First-principles data

We ran DFT (PBE) on trigonal Ge1 Si1 Sn1 [P3m1, #156] and found that its DOS near EF (about ±0.4 eV) is 0.073 states/eV per atom.
When fluorite-type CoSi2 is calculated with rev-vdW-DF2, the DOS near EF (about ±0.4 eV) is 0.350 states/eV per atom.
We ran DFT (PBE) on monoclinic Ga9 Ta2 Zr1 [C2/m, #12] (remark: doubtful: it includes the strain energy of another functional's geometry) and found that its ΔHf is -0.27 eV/atom.
We ran DFT (PBE) on tetragonal Ca1 O6 Sr1 Ti2 [I-42m, #121] and found that its a is 5.474 angstrom and its c lattice constant is 7.882 angstrom.
When a (11-20) thin film of Pb1 Th1 (around 9 Å in thickness) is calculated with DFT (PBEsol), the DOS near EF (about ±0.2 eV) is 0.879 states/eV per atom.
We ran PBE+D3(BJ) on monoclinic As3 Ge2 Mg2 P1 [C2, #5] and found that its calculated energy band gap is 0.78 eV.
We ran DFT (PBE) on a (110) slab of chalcopyrite LiInTe2 (t_film = 4.6 Å) and found that its IP is 5.57 eV.
In the lab, Sb2 Se3 (Pnma) shows an electron mass of 2.2 m_e. We ran RPBE+D3 on orthorhombic Sb2 Se3 [Pnma, #62] and found that its effective mass of electrons is 0.18 m0.
We ran TPSS on a neutral Ta-site vacancy in B-Ta2O5 (supercell of 28 atoms, under tantalum-rich conditions) (remark: doubtful: it includes the strain energy of another functional's geometry) and found that its formation energy E_f is 13.46 eV.
When an Al substitutional on Sn (site 3 of 3) in tetragonal Cu1 O4 Sn3 [P4mm, #99] (Al doping level: 8.33%) is calculated with DFT-LDA, the DOS near EF (about ±0.4 eV) is 0.127 states/eV per atom.
Experimentally, Al1 Dy1 O3 (perovskite, Pnma) has a formation enthalpy of -1794.6 kJ/mol (298 K). When rhombohedral Al1 Dy1 O3 [R-3c, #167] is calculated with DFT (PBEsol), the ΔHf is -3.35 eV/atom.
When a (110) slab of tetragonal Cr1 N2 Zr1 [P4/mmm, #123] (t_film = 4.4 Å) is calculated with DFT (PBEsol), the vacuum work function is 2.76 eV.
We ran DFT (PBEsol) on hexagonal N3 Ta2 V1 [P-62m, #189] (remark: without LO-TO splitting) and found that its highest optical phonon frequency at Γ is 722 cm⁻¹.
When a (010) slab of orthorhombic Co1 Ni1 Si2 [Pmn2_1, #31] (t_film = 10.4 Å) is calculated with DFT (PBE), the ⟨dNN⟩ is 2.280 angstrom, the slab thickness between the outermost nuclei is 9.511 angstrom and the smallest interatomic separation is 2.270 angstrom.
When ScMn2AlC [P4/mmm] is calculated with r2SCAN meta-GGA, the cell volume per atom is 15.0 A^3/atom.
We ran DFT (PBEsol) on GeSiO4 [P21] and found that its calculated widest DOS gap near the Fermi level EF is 4.129 eV and its calculated highest occupied to lowest unoccupied eigenvalue gap is 4.129 eV.
When a nanosheet of rhombohedral Br1 Hg2 P1 [R3m, #160] (3-layer-thick film) is calculated with PBE+D4 (remark: doubtful), the vacuum work function is 3.77 eV.
When a nanosheet of monoclinic As1 Cl2 P1 Sn2 [Pm, #6] (3-layer-thick film) is calculated with rVV10, the cleaving energy is 0.47 J/m^2.
We ran DFT (PBE) on a (111) thin film of Cd1 Zr3 (t ≈ 8 Å, outermost Cd atoms replaced with Tl) and found that its DOS near EF (about ±0.2 eV) is 1.690 states/eV per atom.
We ran DFT-LDA on a nanosheet of rhombohedral Ge1 S2 Sb2 Te2 [R3m, #160] (2-layer-thick film) (remark: doubtful) and found that its IP is 3.54 eV.
We ran r2SCAN meta-GGA on a (11-20) film of CaAlSi (about 10 Å thick (on the ordered crystal's own axes), with Mg for the outermost Ca) and found that its DOS near EF (about ±0.2 eV) is 0.427 states/eV per atom.
We ran r²SCAN+D3(BJ) on rhombohedral Bi4 Se5 Te1 [R3m, #160] and found that its cell volume per atom is 29.9 A^3/atom.
We ran DFT (PBEsol) on hexagonal Cl6 La1 Y1 [P-6, #174] and found that its Hill-averaged shear modulus GH is 20.35 GPa, its Young's modulus (Voigt–Reuss–Hill average) is 52.13 GPa, its highest Γ-point phonon frequency of the simulation cell is 260.2 cm⁻¹, its Poisson's ratio (Hill) is 0.281, its longitudinal sound velocity vl (polycrystalline) is 4.218 km/s and its S-wave velocity of the polycrystalline material is 2.328 km/s.
As measured, PtSi (Pnma) has a formation enthalpy of -120 kJ/mol (298.15 K). We ran RPBE on orthorhombic PtSi (remark: doubtful: it includes the strain energy of another functional's geometry) and found that its ΔHf is -0.59 eV/atom.
We ran DFT (PBE) on a (11-20) slab of rhombohedral As2 Be1 Sn1 [R3m, #160] (t_film = 5.9 Å) (remark: doubtful: it includes the strain energy of another functional's geometry) and found that its surface energy per unit area is 0.65 J/m^2.
We ran PET-OMAD-S (machine-learned potential) on a Hf substitutional on Na in cubic Laves phase NaAu2 (1 of 8 replaced) and found that its substitution energy E_sub is 1.29 eV.
When Sr substituting for Ce in CeLaH4 [R-3m] (25% Sr) is calculated with DFT (PBEsol), the a is 3.911 angstrom, the c lattice constant is 19.16 angstrom, the average bond length at the dopant site (8 nearest neighbors) is 2.482 angstrom and the ΔV_atom/V_atom is 2.473 %.
When the (11-20) surface of Al3P2As [P3m1] (3.9 Å film) is calculated with HSE06 hybrid DFT, the electron affinity is 3.49 eV.
When a (001) slab of FeB-type TiSi (t_film = 19.9 Å) is calculated with DFT (PBEsol), the DOS near EF (about ±0.2 eV) is 0.590 states/eV per atom.
Experimentally, La2O3 (P-3m1) has an electron affinity of 1.9 eV. When a (0001) slab of hexagonal La2O3 [P-3m1, #164] (t_film = 6.2 Å) is calculated with PBE+D4, the electron affinity is 1.78 eV.
When trigonal Ba2 Co1 Mn1 O6 [P-3m1, #164] is calculated with r2SCAN meta-GGA (remark: doubtful: the cell and its end members may not have kept one structure), the enthalpy of mixing ΔH_mix from the P63/mmc end members BaCoO3 and BaMnO3 is 20.17 meV/atom.
In experiments on MgO (Fm-3m), the ionisation energy is 6.7 eV (MIES). We ran HSE06@PBE on the (001) surface of MgO [Fm-3m] (17.0 Å film) and found that its IP is 6.53 eV.